First-principles data

At the PET-OMat-S (machine-learned potential) level, Fe₂PtPd (space group P4/mmm, #123) shows a GH of 82.66 GPa, an isotropic Young's modulus in the Voigt–Reuss–Hill (VRH) scheme of 212.0 GPa, an elastic constant C11 of 297.4 GPa, an elastic constant C12 of 43.29 GPa, an elastic constant C13 of 130.1 GPa and an elastic constant C33 of 265.4 GPa.
According to DFT-PBEsol, the (100) face of ordered Si₀.₅Ge₀.₅ (space group Ama2, #40) (hydrogen-terminated film, 5.9 Å thick) has a calculated VBM–CBM gap of 1.4 eV. As measured, Si0.5Ge0.5 (alloy, amorphous) has an optical gap of 1.45 eV (film, hydrogenated a-Si,Ge:H, about 50 at.% Ge, glow discharge, Tauc plot).
At the PBE+D4 level, the neutral point defect V_Ga (site 2 of 2) in ordered In₀.₇₅Ga₀.₂₅Se (space group P3m1, #156) (supercell of 48 atoms) (remark: doubtful: the moment doesn't fit the electron count, so bands are partly filled on this k-mesh) shows a net spin magnetization integrated over the cell of 0.625 μB and a largest atomic spin magnetic moment of 0.040 μB.
At the DFT-r2SCAN level, the neutral point defect V_B in AlBNP (space group P3m1, #156) (36-atom supercell, referenced to the pure elements) (remark: doubtful: it includes the strain energy of another functional's geometry) shows a ΔEf of 3.8 eV.
According to DFT-PBEsol, HZn₂AsO₅ (space group P1̄, #2) has a cell parameter a of 5.580 Å, a b-axis lattice constant of 5.798 Å and a c lattice constant of 6.782 Å. When it is measured, a = 5.638, b = 5.827, c = 6.692 Å (structure refinement, on the paper's own axes).
According to RPBE, the (101̄0) face of CoCu (space group P3̄m1, #164) (4.4-Å-thick slab) has a magnetic moment per atom of 0.9 Bohr magnetons per atom.
At the DFT-PBE level, the (100) face of HfTiGeSi₃ (space group C2, #5) (6.4-Å-thick slab) (remark: doubtful: it includes the strain energy of another functional's geometry) shows a surface energy σ of 1.7 J/m^2.
According to DFT-HSE06, the (112̄0) face of ordered InP₀.₅Sb₀.₅ (space group P3m1, #156) (4.4-Å-thick slab) has a calculated Eg (direct) of 2.274 eV.
At the PBE+D3(BJ) level, BiSb3Se3Te3 (space group P1) shows a cell parameter a of 4.178 Å, a b-axis lattice constant of 7.235 Å and a c lattice constant of 10.02 Å.
According to DFT-PBEsol, the (110) face of tetragonal tungsten disilicide (space group I4/mmm, #139) (20.4-Å-thick slab) has a mean density of states in a window of roughly ±0.2 eV centred on EF of 0.333 states/eV per atom.
According to DFT (LDA), FePtNi₂ (space group Pmmm, #47) (remark: doubtful: it includes the strain energy of another functional's geometry) has a formation energy from the elements of -0.1 eV per atom.
According to DFT-PBEsol, Ge₄CoSi₁₁ (space group Cm, #8) (middle dopant pair) (remark: doubtful: the reference from which the result counts may be unsound) has an energy change ΔE on forming the pair from isolated defects of -0.591 eV.
At the PET-MAD-S 1.6 (machine-learned potential) level, PbZnS2 (space group R3m) shows an incompressibility of 44 GPa.
At the PET-OMat-S+D3(BJ) (machine-learned potential) level, the (11-20) surface of CdZnS2 (space group P3m1) (3.9 Å film) shows a surface energy σ of 0.5 J/m^2.
At the DFT-PBE level, a two-dimensional structure of 6R-tantalum(IV) sulfide (space group R3m, #160) (4L) (remark: doubtful) shows a work function φ of 5.9 eV. When TaS2 (P63/mmc) is measured, the work function is 5.6 eV.
At the SevenNet-0 (machine-learned potential) level, dipotassium monofluorophosphate (space group Pnma, #62) shows a formation energy from the elements of -2.4 eV per atom.
At the DFT-PBEsol level, Pd2Au3Cu2Si3 (space group P2/m) shows a mean density of states in a window of roughly ±0.4 eV centred on EF of 0.336 states/eV per atom.
According to HSE06@PBE, a two-dimensional structure of Hf₃Se₅Te (space group R3, #146) (2L) has a calculated VBM–CBM gap of 0.9 eV.
At the DFT-PBE level, the neutral point defect Bᵢ in L12 Ni₃Fe (space group Pm3̄m, #221) (supercell of 32 atoms) shows a maximum change in position of a host atom of 0.132 Å.
According to PBE+D3(BJ), the (100) face of In₂GaP₃ (space group Imm2, #44) (4.0-Å-thick slab) has an EA of 3.4 eV.
At the DFT-PBEsol level, a (101) film of Al2Cu (about 8 Å thick, with Rh for the outermost Cu) shows a mean nearest-neighbour distance of 2.446 Å, a height difference Δz between the highest and lowest atoms of 6.373 Å and a nearest-neighbor distance between a substituted site and the rest of the film of 2.436 Å.
At the DFT-PBE level, the neutral point defect Mn_B in AlB2-type manganese diboride (supercell of 24 atoms) shows a mean density of states in a window of roughly ±0.4 eV centred on EF of 0.446 states/eV per atom, a spin polarisation in the vicinity of the Fermi level of 2.91 %, a net spin magnetization integrated over the cell of 3.747 μB and a largest atomic spin magnetic moment of 2.111 μB.
At the PBE+D3(BJ) level, a sheet of AgNO2 (space group Imm2) (5 layers) shows an EA of 5.5 eV.
At the DFT-HSE06 level, Ba2SrO3 (space group P-3m1) shows a calculated widest gap in the density of states around EF of 3.780 eV and a calculated energy gap between occupied and unoccupied states of 3.780 eV.